calcium stannate [No. 148]
functional: r²SCAN
G-modulus: 61 GPa
Young's modulus of elasticity: 160 GPa
measured: CaSnO3 (Pnma): shear modulus 89.3 GPa (powder, ultrasonic interferometry)

trititanium pentoxide [No. 2]
functional: r2SCAN+U
remark: the magnetic order is undecided
net magnetization: 0.12 μB/atom